Simulation summary

Compound	Space group	Theory	Cell volume per atom [Å³/atom]	measured
CoLiO4	Cmmm	DFT-PBEsol	9.3	-
TaIrSi2	Pmn21	MACE-MPA-0 (machine-learned potential)	14.1	-
WSO6	R-3	PET-MAD-S 1.6 (machine-learned potential)	9.9	-
SrPd2Ge2	Fmmm	DFT (r2SCAN)	19.9	-
hexagonal barium dichloride	-	DFT-PBEsol	28.3	BaCl2 (Fm-3m): volume 32.95 Å³/atom (diffraction)
Mn2FeCoNi12	I4/mmm	DFT-PBEsol	10.7	-
tetragonal magnesium difluoride	-	DFT-PBEsol	11.0	volume 10.73 Å³/atom (diffraction)
Bi4Sb3AsSe6Te6	Pm	PET-OMat-S+D3(BJ) (machine-learned potential)	29.5	-
Y4SeSTe4	Imm2	DFT (LDA)	32.8	-
In2AlGaO6	Cm	MACE-MPA-0+D3(BJ) (machine-learned potential)	11.8	-
BiSb3Te6	Cm	PBE+D3(BJ)	32.0	-
anatase-type zirconium(IV) oxide	-	DFT-PBE	14.6	ZrO2 (P21/c): volume 11.73 Å³/atom (298 K, diffraction)
Mo3WO8	P-6m2	PBE+D3(BJ)	11.5	-
YAlO3	R-3c	DFT-PBE	10.4	YAlO3 (P63/mmc): volume 12.34 Å³/atom (diffraction)
Li2Ag5	C2/m	DFT-PBE	17.1	-
Al4Sb3As	P-43m	MACE-MPA-0 (machine-learned potential)	28.1	-
NiSi2	Fm-3m	SevenNet-0 (machine-learned potential)	13.4	volume 13.17 Å³/atom (diffraction)
In5P3As2	Imm2	PET-OMat-S (machine-learned potential)	27.7	-
ZrRu2	P63/mmc	SevenNet-0 (machine-learned potential)	16.8	volume 16.23 Å³/atom (diffraction)
alpha-ZrSi	Pnma	DFT-PBEsol	17.3	volume 17.41 Å³/atom (diffraction)
α-GaPO4	P3121	DFT (r2SCAN)	12.8	volume 12.74 Å³/atom (293 K, diffraction)
Hg2TeSe	P-4m2	Stillinger-Weber (force field)	30.8	-
InGa2Al2P5	Imm2	DFT (LDA)	20.8	-
Au2CdHfSn2	R3m	PET-OMAD-S (machine-learned potential)	22.4	-
K2TaBiO6	Fm-3m	DFT-PBEsol	13.5	-
antiperovskite Ca3NSb	-	MACE-MPA-0+D3(BJ) (machine-learned potential)	22.1	volume 22.87 Å³/atom (diffraction)
B3 aluminium arsenide	-	PBEsol+D3(BJ)-ATM	22.3	volume 22.67 Å³/atom (diffraction)
Cd2Zr2P3Cl3	C2/m	PBE+D3(BJ)	22.5	-
ZrSiC2	P63mc	DFT-PBE	13.5	-
ZrTa2Ga9	C2/m	PET-OMat-S (machine-learned potential)	16.5	-
Ca2Pt3O8	R-3m	WC	13.2	volume 13.13 Å³/atom (diffraction)
TaNi3	Pmmn	DFT-PBEsol	11.9	volume 12.34 Å³/atom (diffraction)